Calculated properties

Task: estimate the PBEsol+U result for NdMn<sub>2</sub>Si<sub>2</sub> in I4/mmm.
Answer: density of states within about 0.4 eV of the Fermi energy 0.665 states/eV per atom, degree of spin polarisation around E<sub>F</sub> -5.62 % and maximum local spin moment 2.951 μB
Experimentally, it has an ordered moment of 2.83 μB (for Nd, 1.6 K, neutron diffraction).